According to DFT-r2SCAN, Al₂ZnLaGe (space group I4mm, #107) has a crystallographic density Dx of 5.524 g/cm^3, a nearest-neighbor distance averaged over all atoms of 2.662 Å, an a-axis length of 4.256 Å, a unit-cell parameter c of 10.98 Å and a mean bond length between the Ge site and its 5 nearest neighbours of 2.637 Å.

According to DFT-r2SCAN, AlLuO3 (space group R-3c) has a crystallographic density Dx of 6.501 g/cm^3, a nearest-neighbor distance averaged over all atoms of 1.818 Å, an a-axis length of 5.363 Å, a unit-cell parameter c of 15.38 Å and a mean bond length between the Al site and its 3 nearest neighbours of 1.715 Å. In the lab, AlLuO3 (Pnma) shows a density of 8.4 g/cm³ (298 K, Ce-activated).

At the DFT-r2SCAN level, Ga₃ZnIr₄ (space group R3̄m, #166) shows a crystallographic density Dx of 15.80 g/cm^3, a nearest-neighbor distance averaged over all atoms of 2.587 Å, an a-axis length of 4.263 Å, a unit-cell parameter c of 20.90 Å and an average Ir-site bond length (first coordination sphere) of 2.716 Å.

At the DFT-r2SCAN level, Ga₅InBN₇ (space group R3m, #160) shows a crystallographic density Dx of 6.041 g/cm^3, a nearest-neighbor distance averaged over all atoms of 1.870 Å, an a-axis length of 3.162 Å, a unit-cell parameter c of 54.51 Å and an average N-site bond length (first coordination sphere) of 1.943 Å.

At the DFT-r2SCAN level, Al₄Cu₂Ta₃ (space group C2/m, #12) shows a crystallographic density Dx of 9.470 g/cm^3, a nearest-neighbor distance averaged over all atoms of 2.530 Å, an a-axis length of 9.376 Å, a b-axis lattice constant of 4.239 Å, a unit-cell parameter c of 7.917 Å and a conventional unit-cell parameter β of 119.9 °.

At the DFT-r2SCAN level, AlTeS (space group P2₁/c, #14) shows a crystallographic density Dx of 4.427 g/cm^3, a nearest-neighbor distance averaged over all atoms of 2.474 Å, an a-axis length of 6.709 Å, a b-axis lattice constant of 4.501 Å, a unit-cell parameter c of 9.273 Å and a conventional unit-cell parameter β of 90.10 °.

According to DFT-HSE06, silver yttrium molybdate (YAgMo₂O₈) (space group P3̄m1, #164) has a crystallographic density Dx of 4.158 g/cm^3, a nearest-neighbor distance averaged over all atoms of 1.860 Å, an a-axis length of 5.956 Å, a unit-cell parameter c of 6.716 Å and a mean bond length between the Y site and its 6 nearest neighbours of 2.246 Å.

At the DFT-PBEsol level, Al₄Pt₂Pd (space group C2/m, #12) shows a crystallographic density Dx of 9.306 g/cm^3, a nearest-neighbor distance averaged over all atoms of 2.523 Å, an a-axis length of 13.29 Å, a b-axis lattice constant of 2.892 Å, a unit-cell parameter c of 6.372 Å and a conventional unit-cell parameter β of 118.3 °.

According to DFT-r2SCAN, FeCoNi4Zn2C2 (space group I4/mmm) has a crystallographic density Dx of 8.150 g/cm^3, a nearest-neighbor distance averaged over all atoms of 2.004 Å, an a-axis length of 5.301 Å, a unit-cell parameter c of 7.314 Å and a mean bond length between the Fe site and its 2 nearest neighbours of 1.824 Å.

At the DFT-r2SCAN level, La2CoNiC (space group P4/mmm) shows a crystallographic density Dx of 6.833 g/cm^3, a nearest-neighbor distance averaged over all atoms of 2.404 Å, an a-axis length of 5.265 Å, a unit-cell parameter c of 3.572 Å and a mean bond length between the Ni site and its 22 nearest neighbours of 3.660 Å.

At the DFT-HSE06 level, Au₂Cs₂SeS₅ (space group C2, #5) shows a crystallographic density Dx of 4.502 g/cm^3, a nearest-neighbor distance averaged over all atoms of 2.450 Å, an a-axis length of 6.430 Å, a b-axis lattice constant of 14.15 Å, a unit-cell parameter c of 7.680 Å and a conventional unit-cell parameter β of 108.3 °.

At the DFT-PBEsol level, ZnHgMg₂SeTe₃ (space group Pmm2, #25) shows a crystallographic density Dx of 5.263 g/cm^3, a nearest-neighbor distance averaged over all atoms of 2.615 Å, an a-axis length of 4.420 Å, a b-axis lattice constant of 8.872 Å, a unit-cell parameter c of 6.246 Å and a mean bond length between the Mg site and its 4 nearest neighbours of 2.726 Å.

At the DFT-PBEsol level, double perovskite Cs2NaScCl6 (space group Fm-3m) shows a crystallographic density Dx of 3.209 g/cm^3, a nearest-neighbor distance averaged over all atoms of 2.742 Å, an a-axis length of 10.42 Å and a mean bond length between the Sc site and its 6 nearest neighbours of 2.473 Å. As measured, it has a = 10.488 Å (X-ray powder diffraction).

According to DFT-PBEsol, Fe2InSe2 (space group I4/mmm) has a crystallographic density Dx of 6.741 g/cm^3, a nearest-neighbor distance averaged over all atoms of 2.598 Å, an a-axis length of 3.590 Å, a unit-cell parameter c of 14.70 Å and a mean bond length between the In site and its 12 nearest neighbours of 3.363 Å.

According to DFT-r2SCAN, Zr₂S (space group P6₃/mmc, #194) has a crystallographic density Dx of 5.809 g/cm^3, a nearest-neighbor distance averaged over all atoms of 2.653 Å, an a-axis length of 3.446 Å, a unit-cell parameter c of 11.92 Å and a mean bond length between the Zr site and its 3 nearest neighbours of 2.653 Å.

At the DFT-r2SCAN level, BiPtS (space group P2₁3, #198) shows a crystallographic density Dx of 11.29 g/cm^3, a nearest-neighbor distance averaged over all atoms of 2.592 Å, an a-axis length of 6.354 Å and a mean bond length between the Bi site and its 4 nearest neighbours of 2.722 Å.